Computed values

Compound & Symmetry & System & measured & Functional & Remark & Result \\
\hline
Nb3Au2 & I4/mmm & (110) surface, 4.8 Å film & - & HISS & - & work function Φ 4.4 eV \\
Au6In & R-3 & - & - & DFT (LDA) & - & density of states N(E) averaged over approximately E$_F$ ± 0.4 eV 0.307 states/eV per atom \\
ordered In$_{0.25}$Al$_{0.75}$As$_{0.5}$Sb$_{0.5}$ & #115 & neutral vacant aluminum site (next to 2 As and 2 Sb), 32-site supercell & - & hybrid DFT (HSE06) & - & calculated widest gap in the density of states around E$_F$ 0.955 eV; calculated E$_{gap}$ (HOMO-LUMO) 0.000 eV \\
SrCaAg & I4mm & neutral Ca vacancy, 27-atom cell & - & DFT (r2SCAN) & - & mean outward NN displacement Δr around the defect 0.347 Å; maximum atomic displacement in the host lattice 2.819 Å \\
CdI2-type TiTe$_2$ & - & - & formation enthalpy -50.9 kcal/mol, or -0.736 eV/atom & DFT (LDA) & - & ΔH$_f$ -0.8 eV atom⁻¹ \\
TaVRuAl & #216 & neutral antisite vanadium on the ruthenium sublattice, relative to the pure elements, supercell of 32 atoms & - & MACE-MPA-0+D3(BJ) (machine-learned potential) & - & E$_f$ 1.1 eV \\
SrLaZn$_2$Si$_2$(11$\bar{2}$0) & #164 & d$_{slab}$ = 4.2 Å & - & r2SCAN+D4 & - & E$_{surf}$ 1.2 J/m2 \\
HfTiMoCo & #216 & ruthenium substituting for cobalt, substituted fraction x = 1/8 & - & HISS & - & density of states N(E) averaged over approximately E$_F$ ± 0.4 eV 0.467 states/eV per atom \\
YNi$_{11}$Si & #12 & neutral antisite silicon on the nickel sublattice (next to 12 Ni, 1 Si and 1 Y), 26-site supercell & - & DFT (r2SCAN) & - & density of states N(E) averaged over approximately E$_F$ ± 0.4 eV 0.988 states/eV per atom; spin polarisation of the electronic states near the Fermi level -42.95 %; net spin magnetisation per cell 6.266 μB; max. atomic spin moment m$_s$ 0.636 μB \\
sulphotsumoite (Bi$_3$Te$_2$S) & - & bromine substituting for tellurium (6-fold site), substituted fraction x = 1/12 & - & r2SCAN+D3(BJ) & - & unit-cell parameter a 4.341 Å; c 23.69 Å; mean dopant–neighbour distance over the 6 closest atoms 3.301 Å; ΔV/V (per-atom volumes) 0.409 % \\
BaIr & #194 & neutral carbon interstitial, 32-site supercell & - & DFT (r2SCAN) & - & maximum atomic displacement in the host lattice 0.184 Å \\
B$_7$N$_4$P$_3$ & #8 & freestanding sheet, 1L & - & HSE06+D3 & - & average nearest-neighbour interatomic distance 1.545 Å; separation of the outermost nuclei along the surface normal 0.310 Å; unit-cell parameter a 2.764 Å; cell parameter along the b axis 34.37 Å \\
CuCd$_2$GaTeS$_3$ & #8 & - & - & hybrid DFT (HSE06) & - & average distance from Te to its 4 nearest neighbors 2.687 Å; average distance from S to its 4 nearest neighbors 2.458 Å \\
ThFe2Si2 & I4/mmm & (100) surface, 4.0 Å film & - & DFT (PBEsol) & - & net magnetization 0.3 μB per atom \\
Hf$_4$Zr$_2$CN$_5$(0 1 0) & #12 & d$_{slab}$ = 14.5 Å & - & DFT (r2SCAN) & - & E$_{surf}$ 3.0 J/m2 \\
HfTaSi(0 0 1) & #139 & d$_{slab}$ = 7.2 Å & - & DFT (r2SCAN) & - & E$_{surf}$ 2.0 J/m2 \\
IrAl$_3$ & #194 & - & - & DFT (LDA) & - & density of states N(E) averaged over approximately E$_F$ ± 0.2 eV 0.236 states/eV per atom \\
HfPtCuIn(1 1 0) & #216 & d$_{slab}$ = 6.8 Å & - & DFT (LDA) & - & work function Φ 4.4 eV \\
LaYPd$_2$ & #123 & - & - & optB88-vdW & - & density of states N(E) averaged over approximately E$_F$ ± 0.4 eV 0.829 states/eV per atom \\
LaPd4Al2 & I4/mmm & - & - & DFT (PBEsol) & - & Debye temperature from elastic wave velocities 265.6 K \\
ordered Ga$_{0.5}$Al$_{0.5}$Se$_{0.875}$S$_{0.125}$ & #156 & neutral antisite selenium on the gallium sublattice (site 1 of 4), relative to the pure elements, supercell of 48 atoms & - & DFT (LDA) & doubtful: it includes the strain energy of another functional's geometry & E$_f$ 2.4 eV \\
NiTa2Se6 & C2/m & - & - & r2SCAN+rVV10 & doubtful: it includes the strain energy of another functional's geometry & ΔH$_f$ -0.8 eV atom⁻¹ \\
ordered Sc$_{0.6}$In$_{0.2}$Ga$_{0.2}$N & #160 & tin substituting for indium, substituted fraction x = 1/4 & - & DFT (r2SCAN) & - & unit-cell parameter a 3.170 Å; c 38.60 Å; mean dopant–neighbour distance over the 6 closest atoms 2.224 Å; ΔV/V (per-atom volumes) -0.266 % \\
Ga2Te5 & Cmc21 & sheet, 1 layer & Ga2Te5 (I4/m): smallest direct gap 1.36 eV (film, optical absorption corrected for scattering) & rev-vdW-DF2 & - & calculated minimum direct band gap 0.899 eV \\